Computed values

tetragonal In2TeSe (space group #123) / PBEsol (remark: without LO-TO splitting) / highest-frequency Γ mode without LO–TO splitting 106 cm⁻¹
Zn3HgSe4 (space group Pm) / Stillinger-Weber (force field) (remark: without LO-TO splitting) / highest-frequency Γ mode without LO–TO splitting 328 cm⁻¹
CaIrO3-type gallium oxide (space group #63) / PBEsol / formation enthalpy -1.7 eV/atom; vs measured: Ga2O3 (C2/m): formation enthalpy -1080 kJ/mol, or -2.24 eV/atom (298 K)
rhombohedral SnPbO2 (space group #160), biaxially strained by -1.5% in the (0001) plane / HSE06@PBE / theoretical lowest direct bandgap 1.848 eV
trigonal AlSc2N3 (space group #164), +2% [11-20] uniaxial strain, lateral dimensions fixed / rVV10 / theoretical lowest direct bandgap 1.386 eV
hexagonal yttrium oxide (space group #191), initialized in the P321 phase / PBE (remark: doubtful: it includes the strain energy of another functional's geometry) / structural energy difference relative to the P-3m1 form 142.1 meV atom⁻¹
tetragonal bismuth niobate (space group #115) / r2SCAN (remark: without LO-TO splitting) / highest-frequency Γ mode without LO–TO splitting 591 cm⁻¹; vs measured: BiNbO4 (Pnna): highest zone-centre phonon 894 cm⁻¹ (powder, Raman scattering at room temperature)
tetragonal AlBiO3 (space group #140), with the lattice vectors of InAlO3 / LDA / conduction-band effective mass 0.19 m0
cubic ruthenium nitride (space group #216) / WC / volume per atom 11 Å^3/atom
Rb2KVF6 (space group Fm-3m), -2.4% uniaxial strain along [111] / PET-OMat-S (machine-learned potential) / volume per atom 18 Å^3/atom; vs measured: unstrained Rb2KVF6 (Fm-3m): volume 17.36 Å³/atom (diffraction)
Cr3CoS4Br4, sheet, -1.2% uniaxial strain along a shortest lattice vector / PBE / largest single-site spin moment (m_max) 2.838 μ_B / ΔE vs. the undeformed cell 1.373 meV atom⁻¹ / 2D uniaxial stress σ (positive in tension) -1.359 N/m
monoclinic RuMoSe2Te2 (space group #10), P = 4 GPa / LDA / volume per atom 21 Å^3/atom
orthorhombic tantalum pentoxide (space group #55) / PBE / theoretical VBM–CBM gap 3.0 eV; vs measured: Ta2O5 (phase not stated): band gap 4.0 eV (n-type)
monoclinic ZnHgTe2 (space group #6) / PBEsol (remark: doubtful) / electronic DOS in a window of about ±0.4 eV centered on the Fermi energy 0.207 states/eV per atom
delafossite copper aluminum oxide (space group #166), biaxially strained by -0.8% in the (0001) plane / WC / ΔE vs. the undeformed cell 1.413 meV atom⁻¹ / mean in-plane stress (negative in compression) -2.892 GPa
InB2N3 (space group C2/m) / rev-vdW-DF2 (remark: doubtful: the cells may differ in a second way, such as a distortion that only some of them made, so their differences needn't come from the stated change) / formation enthalpy -0.5 eV/atom
tetragonal WGeSi (space group #107) / PET-OMat-S (machine-learned potential) / volume per atom 15 Å^3/atom
orthorhombic NbHf3O8 (space group #38) / SevenNet-l3i5 (machine-learned potential) / shear modulus (VRH average) 38.59 GPa / VRH Young's modulus 107.5 GPa / Poisson's ratio (Voigt–Reuss–Hill average) 0.393 / isotropic aggregate V_P 4.856 km s⁻¹ / polycrystalline shear wave velocity 2.041 km s⁻¹ / Debye temperature Θ_D from the average sound velocity 306.2 K
hexagonal MoWN2Cl2 (space group #187) / LDA / electronic DOS in a window of about ±0.2 eV centered on the Fermi energy 0.705 states/eV per atom
orthorhombic CrTiN2 (space group #74) / LDA / electronic DOS in a window of about ±0.4 eV centered on the Fermi energy 0.611 states/eV per atom / spin polarisation in the vicinity of the Fermi level 22.98 % / largest single-site spin moment (m_max) 2.124 μ_B
Nb2CN (space group P4/mmm) / PBE / volume per atom 11 Å^3/atom
orthorhombic ReNbS2Te2 (space group #31) / LAK / electronic DOS in a window of about ±0.4 eV centered on the Fermi energy 0.273 states/eV per atom
delafossite ScCuO2 (space group R-3m), +1.5% shear strain between [11-20] and [1-100] / PBEsol / average nearest-neighbour interatomic distance 1.889 Å / smallest first-neighbour distance of oxygen 1.817 Å / longest O bond length in the first coordination shell 1.817 Å
tetragonal PdCoFe (space group #107) / WC / magnetic moment 1.6 μB/atom
monoclinic GeSn3Si2N8 (space group #5) / PBE (remark: doubtful: it includes the strain energy of another functional's geometry) / formation enthalpy -0.1 eV/atom
AlGa3Sb4 (space group P-43m), -1.2% uniaxial strain along [111] / PET-MAD-S 1.6+D3(BJ) (machine-learned potential) / volume per atom 28 Å^3/atom
FeCoNi2 (space group Pmm2), -0.5% uniaxial strain along [001] / r2SCAN / electronic DOS in a window of about ±0.2 eV centered on the Fermi energy 0.895 states/eV per atom / average v_F 2.965 10⁵ m/s / spin polarisation in the vicinity of the Fermi level -68.37 % / largest single-site spin moment (m_max) 2.960 μ_B
In2AlAs3 (space group P3m1) / LDA / volume per atom 26 Å^3/atom
TaWS4 (space group P-6m2), on the lattice of TaWSe4 / optB88-vdW / theoretical VBM–CBM gap 0.0 eV
CoNi3 (space group Cmmm) / PBEsol / volume per atom 10 Å^3/atom
cubic AuIr (space group #221) / r2SCAN (remark: doubtful) / average v_F 4.803 10⁵ m/s
ZrGeSi4N8 (space group Pm), -3.6% biaxial strain in the (001) plane, other dimensions held / PBE (remark: doubtful) / hole effective mass (harmonic mean over directions) 1.308 m0